Calculated properties

- monoclinic BiSbSe2Te (space group #12), 2D sheet, 2L: vdW-DF-cx calculated band gap 0.56 eV [expt.: bulk BiSbSe2Te (tetradymite solid solution, R-3m): band gap = 0.3 eV (77 K, scanning tunneling spectroscopy)]